Simulation summary

Q: What does PBEsol give for Nb2PdPtGe2 (Pmc21)?
A: The volume per atom is 15.6 Å³ per atom.

Task: estimate the r²SCAN result for Cs4OBr2 (I4/mmm).
Answer: volume per atom 43.5 Å³ per atom

Q: What does SevenNet-l3i5 (machine-learned potential) give for Nb2CoRh (C2/m)?
A: The volume per atom is 15.3 Å³ per atom.

Q: What does SCAN+rVV10 give for W2Ru4IrPt (Amm2)?
A: The volume per atom is 13.9 Å³ per atom.

Task: estimate the PET-MAD-S 1.6 (machine-learned potential) result for Au2AgSn4 (R-3m).
Answer: volume per atom 24.1 Å³ per atom

Q: What does PBEsol give for ordered AgSnSi0.5Ge0.5Se4 (C2)?
A: The volume per atom is 28.1 Å³ per atom.

Task: estimate the optPBE-vdW result for NiB (Pnma).
Answer: volume per atom 8.2 Å³ per atom
In experiments on NiB (Cmcm), the volume is 8.02 Å³/atom (diffraction).

Q: What does PBEsol give for Hf3N (R-3c)?
A: The volume per atom is 16.9 Å³ per atom.